First-principles data

| Formula | Symmetry | System | Functional | Remark | Result | observed |
|---|---|---|---|---|---|---|
| monoclinic tantalum hafnium silicide (TaHfSi₂) | P2₁/m, #11 | - | PET-MAD-S 1.6 (machine-learned potential) | - | minimum optical phonon frequency ω_min at the Γ point (imaginary modes negative) 113.7 cm⁻¹ | - |
| rhombohedral CdGe₂MgO₆ | R3, #146 | P = 6 GPa | PBEsol | - | volume per atom 10.2 Å³/atom | - |
| monoclinic calcium cadmium oxide (Ca₅CdO₆) | Cm, #8 | -1.5% strain applied along the [100] axis | PBEsol | - | theoretical Eg^dir 2.441 eV | - |
| rhombohedral tin lead germanide (SnPbGe₂) | R3m, #160 | - | PET-OMat-S (machine-learned potential) | - | second-order elastic constant C44 19.82 GPa | - |
| tetragonal strontium lanthanum copper oxide (SrLaCuO₄) | I4mm, #107 | +3% equibiaxial strain in (001) | RPBE | - | theoretical energy band gap 0.00 eV | - |
| rhombohedral MgSe₃Te₂Zn₄ | R3m, #160 | constrained to the MgCd₄Se₃Te₂ lattice | PW91 | doubtful: the gap is so narrow that the bands may be inverted | hole eff. mass (directional harmonic avg.) 0.194 m0 | - |
| monoclinic GeO₁₆SiZr₆ | C2, #5 | - | PBE | - | volumetric mass density 5.632 g/cc; ⟨dNN⟩ 1.926 angstrom; unit-cell parameter a 11.70 angstrom; length of lattice vector b 5.024 angstrom; c-axis lattice parameter 10.04 angstrom; conventional-cell β 115.4 ° | - |
| hexagonal indium gallium aluminum oxide (In₂GaAlO₆) | P-6m2, #187 | - | GW (G₀W₀@PBEsol) | - | theoretical Eg^dir 3.758 eV | - |
| orthorhombic GeHf₃O₈ | Pmmm, #47 | - | r2SCAN | - | theoretical Eg^dir 2.238 eV | - |
| monoclinic aluminum sulfide | Cc, #9 | - | HSE06@PBE | - | theoretical Eg^dir 4.051 eV | Al2S3 (P61): band gap = 4.1 eV |
| trigonal Ru-Rh-Co compound RuRhCo₂ | P3m1, #156 | - | PBEsol | - | volume per atom 12.0 Å³/atom | - |
| trigonal In₃P₂Sb | P3m1, #156 | - | MACE-MPA-0 (machine-learned potential) | without LO-TO splitting | highest-frequency Γ mode without LO–TO splitting 312 cm⁻¹ | In3P2Sb (alloy, F-43m): highest zone-centre phonon = 295 cm⁻¹ (film, room-temperature Raman scattering) |
| monoclinic gallium aluminum phosphide (Ga₅AlP₆) | Pm, #6 | +1.5% equibiaxial strain in (001) | GFN1-xTB (tight binding) | - | energy relative to the unstrained structure 4.530 meV per atom; average in-plane normal stress (+ tensile, − compressive) 2.129 GPa | - |
| tetragonal As₄O₃Si₃Y₂ | P-42₁m, #113 | - | SevenNet-0 (machine-learned potential) | without LO-TO splitting | highest-frequency Γ mode without LO–TO splitting 731 cm⁻¹ | - |
| B-tantalum pentoxide | - | - | HSE06@PBE | - | theoretical energy band gap 4.97 eV | Ta2O5 (Amm2): band gap = 4.0 eV (powder, diffuse reflectance) |
| rhombohedral GeSi | R3m, #160 | - | GFN1-xTB (tight binding) | - | volume per atom 23.2 Å³/atom | - |
| SrCd2PAs | P4mm | - | PET-OMAD-S (machine-learned potential) | - | volume per atom 27.1 Å³/atom | - |
| trigonal magnesium zinc oxide (MgZnO₂) | P3m1, #156 | +3% equibiaxial strain in (0001) | mBJ | - | hole eff. mass (directional harmonic avg.) 1.612 m0 | - |
| tetragonal GeMgP₄Si₂ | I-4, #82 | - | r2SCAN | - | DOS near EF (about ±0.2 eV) 0.212 states/eV per atom | - |
| hexagonal FeI₂P₂Ta | P-6m2, #187 | +0.8% equibiaxial strain in (0001) | PBE+D3(BJ) | - | out-of-plane strain ε⊥ for the (0001) orientation -0.108 % | - |
| triclinic Mg₄SSeTe₂ | P1, #1 | - | PET-OMAD-S (machine-learned potential) | - | Voigt–Reuss–Hill shear modulus 12.80 GPa; Young's modulus E in the Hill approximation 34.73 GPa; maximum phonon frequency at Γ (simulation cell) 315.2 cm⁻¹; relative energy vs. the Pm ordering with 46% heteroatomic pairs -8.927 meV per atom; Hill-averaged Poisson ratio 0.357; polycrystalline longitudinal sound velocity 4.125 km/s | - |
| ScGaBiAlO6 | R3 | - | r²SCAN0 | - | theoretical Eg^dir 5.404 eV | - |
| eta2-AlCu | C2/m | started as P-1 | PBE+D3 | doubtful: it includes the strain energy of another functional's geometry | formation enthalpy -0.22 eV/atom | formation enthalpy = -39.9 kJ/mol (η2) |
| monoclinic tantalum niobium carbide (TaNbC) | P2/m, #10 | +0.5% equibiaxial strain in (001) | PBEsol | - | longest center-to-vertex distance in the C coordination polyhedron 2.185 angstrom; out-of-plane strain ε⊥ for the (001) orientation -0.358 % | - |
| monoclinic Li-Ag compound LiAg₂ | P2/m, #10 | - | LDA | without LO-TO splitting | highest-frequency Γ mode without LO–TO splitting 380 cm⁻¹ | - |
| cubic Ta-Nb-Co compound TaNbCo₄ | F-43m, #216 | - | PBE | - | unit-cell parameter a 6.720 angstrom; volumetric mass density 11.16 g/cc; ⟨dNN⟩ 2.510 angstrom; shortest center-to-vertex distance in the Ta coordination polyhedron 2.785 angstrom; longest center-to-vertex distance in the Ta coordination polyhedron 2.910 angstrom | - |
| monoclinic GeNi₃PtSi₃ | Pm, #6 | +3% strain along [100], no Poisson relaxation | SevenNet-l3i5 (machine-learned potential) | - | energy relative to the unstrained structure 7.496 meV per atom; stress along the uniaxial loading direction (positive for tension) 5.778 GPa | - |
| orthorhombic AgAu₂CuNa₁₂O₈ | Amm2, #38 | - | PBE | - | unit-cell parameter a 4.627 angstrom; length of lattice vector b 13.71 angstrom; c-axis lattice parameter 13.85 angstrom; volumetric mass density 3.662 g/cc; ⟨dNN⟩ 2.145 angstrom | - |
| BiSbSe3 | - | sheet, -1% uniaxial strain along a shortest lattice vector | LDA | doubtful | E_vac − E_CBM 5.21 eV | - |
| Mo3VS8 | Pmm2 | - | PBE+D3(BJ) | - | volume per atom 17.0 Å³/atom | - |
| monoclinic GePd₂Pt₂Si₃ | Pm, #6 | -1% equibiaxial strain in (001) | PBEsol | - | longest center-to-vertex distance in the Pt coordination polyhedron 2.949 angstrom; out-of-plane strain ε⊥ for the (001) orientation 1.042 % | - |
| GeS | - | sheet | PBEsol | - | E_vac − E_VBM 4.60 eV | - |